formula & space group & system & observed & functional & result \\
\hline
ordered Cd0.2Hg0.6Zn0.2S & R3m, no. 160 & under an applied pressure of 2 GPa & - & r²SCAN & length of lattice vector a 4.046 Å; c lattice constant 50.38 Å; volumetric mass density 6.555 g/cm³; mean nearest-neighbour (NN) spacing 2.458 Å; min. Cd–1NN distance 2.500 Å; first-shell Cd bond distance (max.) 2.505 Å \\
AlYO3 & R-3c, no. 167 & biaxially strained by +2.4% in the (0001) plane & - & HSE & calculated VBM–CBM gap 6.46 eV \\
CdTi2 & P63/mmc, no. 194 & - & - & HSE & electronic DOS in a window of about ±0.2 eV centered on the Fermi energy 0.352 states/eV per atom; DOS spin polarization near EF 28.76 %; largest atomic spin magnetic moment 1.374 μB \\
BeCdZnS3 & Cm & - & - & GGA-PBEsol & electron effective mass 0.21 mₑ \\
post-perovskite MgGeO3 & Cmcm & +0.75% uniaxial strain along [010] & unstrained MgGeO3 (Pbca): optical gap 5.68 eV (polycrystal, 295 K, diffuse reflectance) & r²SCAN & calculated minimum direct band gap 3.649 eV \\
Cd2CuAs2O8 & P-1, no. 2 & - & - & HSE & largest atomic spin magnetic moment 0.741 μB \\
Ca2HgF6 & Immm & - & - & PET-MAD-S 1.6 (machine-learned potential) & lowest zone-centre optic mode frequency (negative when imaginary) 97.77 1/cm \\
ordered PtAl0.75Ga0.25Ge & P-43m, no. 215 & - & - & PET-OMat-S (machine-learned potential) & ΔEf -0.60 eV per atom \\
Cr2FeAl & Pmmm & +2.4% biaxial strain in the (001) plane & - & r²SCAN & magnetization M 0.38 Bohr magnetons per atom \\
CuInGeS4 & I-4 & +3% biaxial strain in the (100) plane & - & r²SCAN & strain-induced change in total energy 8.076 meV/atom; average in-plane stress (tensile positive) 1.867 GPa \\
Hf5Pd & P4/mmm & - & - & r²SCAN & ΔEf -0.21 eV per atom \\
BaAg2SiTe3Se & Cm & - & - & SevenNet-l3i5 (machine-learned potential) & lowest zone-centre optic mode frequency (negative when imaginary) 22.26 1/cm \\
SnCu2Cl6 & R3, no. 146 & biaxially strained by -3% in the (0001) plane & - & TASK & calculated VBM–CBM gap 1.27 eV \\
MnScNaCl6 & P312, no. 149 & - & - & GGA-PBEsol & second-order elastic constant C44 8.12 GPa; largest atomic spin magnetic moment 4.425 μB; VRH Poisson's ratio 0.301; polycrystalline longitudinal elastic wave velocity vl 3.694 km s⁻¹; shear sound speed (polycrystalline) 1.972 km s⁻¹; θD from the mean sound velocity 227.0 K \\
GaZn2LiO4 & I-42m, no. 121 & - & - & TASK & directionally averaged hole effective mass (harmonic mean) 1.032 mₑ \\
CdSn3SSe3 & R3m, no. 160 & - & - & GGA-PBEsol & ΔEf -0.45 eV per atom \\
Ga2SeTe2 & Imm2, no. 44 & under an applied pressure of 4 GPa & - & GGA-PBEsol & volume per atom 26.0 Å3/atom \\
Zr3ScN & Pm-3m, no. 221 & - & - & OFR2 & volume per atom 18.7 Å3/atom \\
BTeF & P3m1, no. 156 & - & - & PET-MAD-S 1.6+D3(BJ) (machine-learned potential) & second-order elastic constant C44 8.83 GPa; VRH Poisson's ratio 0.211 \\
SrKI3 & Cmcm, no. 63 & under an applied pressure of 2 GPa & - & SCAN & calculated minimum direct band gap 4.298 eV \\
TaPd & P4/nmm & +1.6% uniaxial strain along [100], other dimensions held & - & r²SCAN & lowest zone-centre optic mode frequency (negative when imaginary) 128.6 1/cm \\
Al2SiS & I-42d & +2% uniaxial strain along [100], other dimensions held & - & WC & calculated minimum direct band gap 1.401 eV \\
In2CuAgTe4 & I-4, no. 82 & under an applied pressure of 4 GPa & - & rev-vdW-DF2 & calculated VBM–CBM gap 0.23 eV \\
Al2GaLa2Ge & P-6m2, no. 187 & biaxially strained by -0.5% in the (0001) plane & - & r²SCAN & volume per atom 24.0 Å3/atom \\